Calculated properties

tetragonal Ru2MoTi (space group P4/mmm), at the lattice parameters of TiNbRu2 by GGA-PBEsol -> lowest optical phonon at the zone centre (negative if imaginary) 126.0 cm⁻¹
AuAgPb3 (space group C2), -1.5% uniaxial strain along [001] by PET-MAD-S 1.6 (machine-learned potential) -> energy relative to the unstrained cell 0.280 meV/atom, uniaxial stress, positive in tension -0.234 GPa
fluorite-type SnO2 by GGA-PBEsol -> formation energy -1.5 eV/atom [expt.: SnO2 (tetragonal, P42/mnm): formation enthalpy = -577.63 kJ/mol (298 K)]
Ge5SiN8 (space group I-4), +2.25% shear strain between [100] and [001] by r2SCAN meta-GGA (remark: without LO-TO splitting) -> highest zone-center phonon 890 cm-1
Hf3Co3Ge2Si (space group P-6) by GGA-PBEsol -> density 11.24 g/cm³, mean distance to the nearest neighbour 2.495 Å, lattice constant a 6.274 Å, lattice constant c 3.839 Å, mean distance from the Hf site to its 7 nearest neighbours 2.718 Å
orthorhombic In4Ba5S7Te4 (space group Imm2), (001) plane strained biaxially by +1% by GGA-PBEsol -> longest distance from In to its first shell of neighbours 2.800 Å, strain normal to the (001) plane -0.822 %
monoclinic Ta2ZrC3 (space group C2/m) by DFT-LDA -> density of states within about 0.4 eV of the Fermi level 0.291 states/eV per atom
orthorhombic Cu6Ni2Pt3Co (space group Pmm2) by PET-OMat-S (machine-learned potential) -> bulk modulus 173 GPa
cubic CsPbBr3 (space group Pm-3m) by HSE06@PBE -> calculated band gap 1.9 eV
Ge2Si (space group P3m1) by PET-OMat-S (machine-learned potential) -> volume 23 Å³/atom
trigonal MoWS3Se (space group P3m1), (0001) plane strained biaxially by +0.8% by PBE+D3(BJ) -> volume 18 Å³/atom
hexagonal TiSi (space group P6_3/mmc) by r2SCAN meta-GGA (remark: doubtful) -> density of states within about 0.2 eV of the Fermi level 0.345 states/eV per atom
cubic CeBaNaAsO6 (space group F-43m), (001) plane strained biaxially by -3% by HSE06 hybrid DFT -> calculated smallest direct gap 3.981 eV
Ga2AlAsSb2 (space group Imm2) by GGA-PBE -> formation energy -0.2 eV/atom
tetragonal Cu3Pt2Co3 (space group P4mm), (001) plane strained biaxially by -1% by r2SCAN meta-GGA -> magnetic moment 0.8 μB/atom
TiNbCl6 (space group Fm-3m) by AM05 -> volume 27 Å³/atom
NiCl2, sheet, +1.2% biaxial strain in its plane by GGA-PBE (remark: without LO-TO splitting) -> highest zone-center phonon 260 cm-1
MgZn2S3 (space group P3m1), +1% biaxial strain in the (0001) plane by PBE0 -> calculated smallest direct gap 4.395 eV
tetragonal TaHfB2 (space group P4/mmm) by r2SCAN meta-GGA -> lowest optical phonon at the zone centre (negative if imaginary) 142.4 cm⁻¹
tetragonal In3Te2S (space group I4/mmm), at 1.5 GPa by GGA-PBEsol -> density of states within about 0.2 eV of the Fermi level 0.427 states/eV per atom
monoclinic BaSeTe (space group Cc) by MACE-MPA-0 (machine-learned potential) -> shear modulus (Hill average) 9.09 GPa, Young's modulus (Hill average) 24.52 GPa, Poisson's ratio (Hill average) 0.348, longitudinal speed of sound in a polycrystal 2.821 km/s, transverse speed of sound in a polycrystal 1.361 km/s, elastic Debye temperature 134.6 K
HfTiSe4 (space group Cmmm), at 6 GPa by DFT-LDA (remark: doubtful: it includes the strain energy of another functional's geometry) -> enthalpy relative to the R-3m structure -35.78 meV/atom
PbGeO2 (space group Cmc21) by GGA-PBE -> volume 17 Å³/atom
orthorhombic TiZr2SiO8 (space group Cmmm) by GGA-PBE -> volume 11 Å³/atom
orthorhombic CuAgAs2S2 (space group Pmn2_1), biaxially strained by -3% in the (010) plane, cell otherwise fixed by SevenNet-0 (machine-learned potential) -> energy relative to the unstrained cell 13.44 meV/atom, mean in-plane stress, positive in tension -3.497 GPa
rhombohedral FeBiO3 (space group R3c), (0001) plane strained biaxially by -1.5% by GGA-PBEsol (remark: not the ground state) -> strain normal to the (0001) plane 1.558 %
TaSiC2 (space group P63mc), +2.4% biaxial strain in the (0001) plane by SevenNet-0 (machine-learned potential) (remark: doubtful: it relaxed to a cell whose proportions differ from the given one's by over 8%) -> volume 12 Å³/atom
monoclinic VNaO2 (space group C2/m), (001) plane strained biaxially by +1% by GGA-PBEsol -> lattice constant a 5.125 Å, lattice constant b 2.935 Å, lattice constant c 5.674 Å, density 4.332 g/cm³, mean distance to the nearest neighbour 2.095 Å, shortest distance from O to its first shell of neighbours 2.016 Å [expt.: VNaO2 (C2/m): a = 5.176, b = 3.008, c = 5.634 Å (powder, 91.5 K, diffraction, on the paper's own axes)]
cubic LaAlO3 (space group Pm-3m), +2.4% biaxial strain in the (001) plane by HSE06@PBE -> calculated band gap 4.7 eV [expt.: unstrained LaAlO3 (R-3c): band gap = 5.6 eV (single crystal, optical measurement)]
monoclinic Al2In2BAs5 (space group Cm), (001) plane strained biaxially by -3% by GGA-PBEsol -> volume 22 Å³/atom
tetragonal MoReO6 (space group P4/mmm), at 2.5 GPa by GGA-PBEsol -> volume 13 Å³/atom
PdAs2 (space group I4/mmm), +2.4% biaxial strain in the (001) plane by PBE+D3(BJ) -> lattice constant a 3.060 Å, lattice constant c 11.10 Å, density 8.189 g/cm³, mean distance to the nearest neighbour 2.709 Å, shortest distance from Pd to its first shell of neighbours 2.709 Å, longest distance from Pd to its first shell of neighbours 3.060 Å [expt.: unstrained PdAs2 (pyrite, Pa-3): density = 7.94 g/cm³ (298 K)]